Within r2SCAN+D3(BJ), Bi2SnSe5 in P1 is found to have an energy of formation of -0.28 eV per atom.
CaZr2Ag2 in I4/mmm was studied in r2SCAN+SOC, where its energy of formation equals 0.08 eV per atom.
Within MACE-MPA-0 (machine-learned potential), Mn2WCo3Pt3Ni3 in P-1 is found to have an energy of formation of -0.17 eV per atom.
the Sr-Ca-Pt-Ga compound SrCaPt2Ga in Imm2 was studied in optB88-vdW (remark: doubtful: it includes the strain energy of another functional's geometry), where its energy of formation equals -0.94 eV per atom.
ScVF6 in Fm-3m was studied in vdW-DF-cx, where its energy of formation equals -3.52 eV per atom.
Within DFT (PBEsol), ordered NaBr0.5Cl0.5 in Cmmm is found to have an energy of formation of -1.67 eV per atom.
BaPdZnAs2 (barium palladium zinc arsenide) in I-4m2 was studied in DFT (PBEsol), where its energy of formation equals -0.69 eV per atom.
the Ta-V-Al compound TaVAl in Imma was studied in optPBE-vdW, where its energy of formation equals -0.20 eV per atom.
TaV3P2 (tantalum vanadium phosphide) in I4mm was studied in DFT (PBEsol), where its energy of formation equals -0.80 eV per atom.
Within optPBE-vdW, Cd2Mg2SeTe3 in Fmm2 is found to have an energy of formation of -0.75 eV per atom.
Pt8Ag in I4/mmm was studied in HSE06 hybrid DFT, where its energy of formation equals 0.00 eV per atom.
the Mo-Pt-Cu compound Mo3Pt2Cu3 in P-4m2 was studied in HSE06 hybrid DFT, where its energy of formation equals 0.00 eV per atom.
Within TPSS, MoFr2OI5 in I4mm (remark: not the ground state; doubtful: it includes the strain energy of another functional's geometry) is found to have an energy of formation of -1.14 eV per atom.
Within r2SCAN+D3(BJ)-ATM, LaTiTaO6 (lanthanum titanium tantalum oxide) in P-31c is found to have an energy of formation of -3.47 eV per atom.
NbWVC3 (niobium tungsten vanadium carbide) in Cm was studied in DFT (PBEsol), where its energy of formation equals -0.18 eV per atom.
Within vdW-DF2, L12 AlPt3 is found to have an energy of formation of -0.65 eV per atom. When AlPt3 (P4/mbm) is measured, the formation enthalpy is -280 kJ/mol (quoted from the de Boer 1988 and Pretorius 1991 compilations).